DFT results

BEEF-vdW predicts that Al4 Ga1 P5 (I-4) ((001) plane strained biaxially by +0.8%) has a volume of 21.1 A^3/atom.
r2SCAN meta-GGA predicts that O6 Sr2 Ta1 Tl1 (Fm-3m) has an electron effective mass of 0.36 m0.
HSE06 hybrid DFT gives Al1 As1 S1 Zn1 (R3m) (remark: doubtful: it includes the strain energy of another functional's geometry) an E_f of -0.79 eV atom⁻¹.
PET-OMat-S (machine-learned potential) predicts that Cu1 Ga5 Zr3 (P-62m) (remark: without LO-TO splitting) has a maximum zone-center phonon frequency (no LO-TO splitting) of 222 cm^-1.
r2SCAN meta-GGA predicts that Mg2 S3 Se1 Zn2 (P3m1) (under uniaxial strain of +2% in the [11-20] direction, other dimensions fixed) has a ΔE vs. the undeformed cell of 2.677 meV atom⁻¹ and a uniaxial stress σ (positive in tension) of 1.925 GPa.
In the lab, unstrained SnO2 (P42/mnm) shows a volume of 11.92 Å³/atom (diffraction). DFT (PBEsol) predicts that stannic oxide (SnO2) (Pbca) ((001) plane strained biaxially by +0.5%) has a volume of 11.1 A^3/atom.
PBEsol+DMFT predicts that TiIr4 (I4/m) has a highest long-lived on-site d-electron moment in the paramagnetic (PM) phase of 0.050 μ_B, a largest unscreened (instantaneous) d-shell local moment of 1.557 μ_B and a mass enhancement factor of 1.024.
DFT (PBEsol) gives HfScCu (P4/nmm) a lowest zone-centre optic mode frequency (negative when imaginary) of 79.50 cm^-1, an e-ph resistivity at 300 K (I ∥ ab) of 46.03 μΩ-cm, an e-ph resistivity at 300 K (I ∥ c) of 103.3 μΩ-cm, a λep of 0.670 and an average distance an electron travels between collisions at 300 K of 2.188 nm.
DFT (PBEsol) predicts that B1 Ni1 Rh2 Sc1 (P4/mmm) ((110) plane strained biaxially by -3%) has a volume of 12.4 A^3/atom.
PBEsol+DMFT gives H2 Te1 Ti1 (R-3m) (using the HfTeH2 cell parameters) a highest long-lived on-site d-electron moment in the paramagnetic (PM) phase of 0.079 μ_B, a largest unscreened (instantaneous) d-shell local moment of 1.571 μ_B and a mass enhancement factor of 1.142.
HSE06 hybrid DFT predicts that Bi1 Pb2 Sr1 (P4/mmm) has a bulk elastic modulus of 39 GPa.
r2SCAN meta-GGA predicts that Au2 In4 Ni1 (R-3m) has a near-Fermi-level density of states (DOS, window half-width ≈ 0.2 eV) of 0.400 states/eV per atom.
DFT (PBEsol) gives As2 Ga1 In2 P1 (I-4m2) a lowest zone-centre optic mode frequency (negative when imaginary) of 56.72 cm^-1, a mean phonon thermal conductivity κph at a temperature of 300 K of 21.75 W m⁻¹ K⁻¹, an in-plane (⊥ c) lattice thermal conductivity at 300 K of 23.53 W m⁻¹ K⁻¹, a lattice thermal conductivity in the c direction at 300 K of 18.19 W m⁻¹ K⁻¹ and an average lattice thermal conductivity of the isotopically pure crystal at 300 K of 21.85 W m⁻¹ K⁻¹.
DFT-LDA predicts that Pt2 Sc1 Zn1 (I4/mmm) (-1.5% uniaxial deformation along [100]) has a volume of 14.9 A^3/atom.
DFT (PBEsol) gives Be2 S1 Se4 Zn3 (R3m) a lowest zone-centre optic mode frequency (negative when imaginary) of 42.42 cm^-1, a mean electronic dielectric constant ε∞ of 6.574, a directionally averaged long-wavelength refractive index of 2.564 and a birefringence Δn (ne − no) of 0.016.
r2SCAN+SOC predicts that Cu5 Rh1 (P4/mmm) has a near-Fermi-level density of states (DOS, window half-width ≈ 0.2 eV) of 0.611 states/eV per atom.
HSE06 hybrid DFT gives Ga4 N1 P2 Sb1 (Pmm2) a volume of 19.6 A^3/atom.
HSE06 hybrid DFT gives Mg3 O8 Si2 Zn1 (Cm) (+3% uniaxial deformation along [001]) a volume of 8.9 A^3/atom.
SevenNet-l3i5 (machine-learned potential) gives Ca6 Cd3 Ga1 In1 Mg1 (I4mm) a C44 of 20.32 GPa, a frequency of the highest optical mode at Γ in the computed cell of 172.1 cm^-1, an E_mix (ref. Ca6MgCd3Ga2 and Ca6MgCd3In2, both I4mm) of 4.228 meV atom⁻¹, a Hill-averaged Poisson ratio of 0.299, a polycrystalline longitudinal sound velocity of 3.613 km s⁻¹ and a vt (polycrystal) of 1.934 km s⁻¹.
DFT (PBEsol) predicts that RbAg3Te2 (P-3m1) (+1.6% biaxial strain in the (0001) plane, other dimensions held) has a lowest zone-centre optic mode frequency (negative when imaginary) of 41.23 cm^-1, a mean electronic dielectric constant ε∞ of 5.776, a directionally averaged long-wavelength refractive index of 2.403 and a birefringence Δn (ne − no) of -0.178.
MS2 predicts that Ba1 Ca1 O4 Sr2 (Cmmm) has a calculated smallest valence-to-conduction band gap at the same k-point of 3.097 eV.
MACE-MPA-0 (machine-learned potential) gives Au1 Cu3 In2 (Amm2) an E_f of 0.00 eV atom⁻¹.
r2SCAN meta-GGA predicts that NiCu2In4 (R-3m) (+2% biaxial strain in the (0001) plane) (remark: without LO-TO splitting) has a maximum zone-center phonon frequency (no LO-TO splitting) of 246 cm^-1.
DFT (PBEsol) predicts that sodium tetrahydrogallate (NaGaH4) (F-43m) has a C44 of 10.29 GPa, a Hill-averaged Poisson ratio of 0.239, a polycrystalline longitudinal sound velocity of 3.587 km s⁻¹, a vt (polycrystal) of 2.099 km s⁻¹ and a Debye temperature from elastic wave velocities of 296.1 K.